We ran PBE+U on KV₆O₁₅F (Amm2, orthorhombic) and found that its largest spin moment on one atom is 0.550 μB. In the lab, CoRh2O4 (Fd-3m) shows an ordered moment of 3.11 μB (for Co, at 4 K, by neutron diffraction, on a powder). We ran DFT (PBE) on spinel cobalt rhodite (-2.25% biaxial strain in (001), no Poisson relaxation) and found that its largest spin moment on one atom is 2.215 μB and its mean in-plane stress, positive in tension is -10.12 GPa. When Mn₄Co₈AlSi₃ (R3̄m, rhombohedral) is calculated with DFT (PBE), the largest spin moment on one atom is 2.940 μB. When monoclinic double perovskite Sr₂NiTeO₆ (in the Sr₂ZnTeO₆ lattice) is calculated with DFT (PBE), the largest spin moment on one atom is 1.571 μB. We ran DFT (PBE) on ordered MnS₀.₅Te₀.₅ (P6̄m2, hexagonal) (applied [112̄0]–[0001] shear of +3.6%) and found that its largest spin moment on one atom is 3.924 μB, its energy relative to the unstrained cell is 1.111 meV/atom and its shear stress is 0.500 GPa. When HfZr₂CrF₁₂ (R3̄m, rhombohedral) (under biaxial strain of +2.4% in the (0001) plane) is calculated with DFT (PBEsol), the largest spin moment on one atom is 3.990 μB, the energy relative to the unstrained cell is 4.928 meV/atom and the mean in-plane stress, positive in tension is 0.781 GPa. We ran DFT (PBE) on Y2FeIn (P63cm) and found that its largest spin moment on one atom is 1.780 μB. When RbK₂NiF₆ (I4/m, tetragonal) is calculated with r2SCAN meta-GGA, the largest spin moment on one atom is 0.910 μB. When ScBi₂FeO₆ (R3, rhombohedral) is calculated with DFT (PBEsol) (remark: not the ground state), the largest spin moment on one atom is 3.682 μB. We ran PBE+U on CsK2Fe2O4 (Cmcm) and found that its largest spin moment on one atom is 3.720 μB. When a sheet of BiVBr₆ (uniaxial Δa/a0 = +3% at fixed transverse dimensions, with a the shortest lattice vector) is calculated with DFT (PBEsol), the largest spin moment on one atom is 1.869 μB. We ran revTPSS on trirutile cobalt tantalate (alternating spin-up and spin-down (001) planes) and found that its largest spin moment on one atom is 2.600 μB. We ran HSEsol on VSn₂S₅Se (P3m1, trigonal) (uniaxial [11̄00] strain of -0.8%) and found that its largest spin moment on one atom is 1.456 μB. We ran PBE+U on VWO5 (Pmn21) (spins ferromagnetic) and found that its largest spin moment on one atom is 1.013 μB. When MnSiO₄ (Cmmm, orthorhombic) is calculated with HSE06 hybrid DFT (remark: not the ground state), the largest spin moment on one atom is 2.904 μB. We ran RPBE on Tl₂MnGeTe₄ (I4̄2m, tetragonal) (under biaxial strain of +2.4% in the (001) plane) and found that its largest spin moment on one atom is 4.430 μB.